Computed values

When CuNbO3 (R3c, #161) is calculated with a learned potential, on a structure that the potential relaxed and DFT didn't, the volume by a learned potential, on a structure that it relaxed and DFT didn't is 11.02 Å³ per atom, the formation energy by a learned potential, on a structure that it relaxed and DFT didn't is -2.114 eV per atom and the energy above rivals by a learned potential, on a structure that it relaxed and DFT didn't is 56 meV per atom. When CuNbO3 (C2/m) is measured, the volume is 13.54 Å³/atom (diffraction). We ran a learned potential, on a structure that the potential relaxed and DFT didn't on As3HfScSr (P3m1, #156) and found that its volume by a learned potential, on a structure that it relaxed and DFT didn't is 22.91 Å³ per atom, its formation energy by a learned potential, on a structure that it relaxed and DFT didn't is -1.332 eV per atom and its energy above rivals by a learned potential, on a structure that it relaxed and DFT didn't is 42 meV per atom. When Lu3RuS6 (R3, #146) is calculated with a learned potential, on a structure that the potential relaxed and DFT didn't, the volume by a learned potential, on a structure that it relaxed and DFT didn't is 21.40 Å³ per atom, the formation energy by a learned potential, on a structure that it relaxed and DFT didn't is -1.730 eV per atom and the energy above rivals by a learned potential, on a structure that it relaxed and DFT didn't is 207 meV per atom. When Al2B (I4/mcm, #140) is calculated with a learned potential, on a structure that the potential relaxed and DFT didn't, the volume by a learned potential, on a structure that it relaxed and DFT didn't is 12.05 Å³ per atom, the formation energy by a learned potential, on a structure that it relaxed and DFT didn't is 0.262 eV per atom and the energy above rivals by a learned potential, on a structure that it relaxed and DFT didn't is 295 meV per atom. We ran a learned potential, on a structure that the potential relaxed and DFT didn't on C4TaTc3WZr3 (P4mm, #99) and found that its volume by a learned potential, on a structure that it relaxed and DFT didn't is 13.16 Å³ per atom, its formation energy by a learned potential, on a structure that it relaxed and DFT didn't is -0.614 eV per atom and its energy above rivals by a learned potential, on a structure that it relaxed and DFT didn't is 51 meV per atom. When nickel pyrophosphate (Ni2P2O7) (P-31m, #162) is calculated with a learned potential, on a structure that the potential relaxed and DFT didn't, the volume by a learned potential, on a structure that it relaxed and DFT didn't is 11.54 Å³ per atom, the formation energy by a learned potential, on a structure that it relaxed and DFT didn't is -2.108 eV per atom and the energy above rivals by a learned potential, on a structure that it relaxed and DFT didn't is 39 meV per atom. In experiments on Ni2P2O7 (P21/c), the volume is 10.42 Å³/atom (diffraction). We ran a learned potential, on a structure that the potential relaxed and DFT didn't on CCoLa (P4/mmm, #123) and found that its volume by a learned potential, on a structure that it relaxed and DFT didn't is 17.51 Å³ per atom, its formation energy by a learned potential, on a structure that it relaxed and DFT didn't is -0.152 eV per atom and its energy above rivals by a learned potential, on a structure that it relaxed and DFT didn't is 88 meV per atom. We ran a learned potential, on a structure that the potential relaxed and DFT didn't on PbMnSiO4 (Pnma) and found that its volume by a learned potential, on a structure that it relaxed and DFT didn't is 13.85 Å³ per atom, its formation energy by a learned potential, on a structure that it relaxed and DFT didn't is -2.294 eV per atom and its energy above rivals by a learned potential, on a structure that it relaxed and DFT didn't is 37 meV per atom.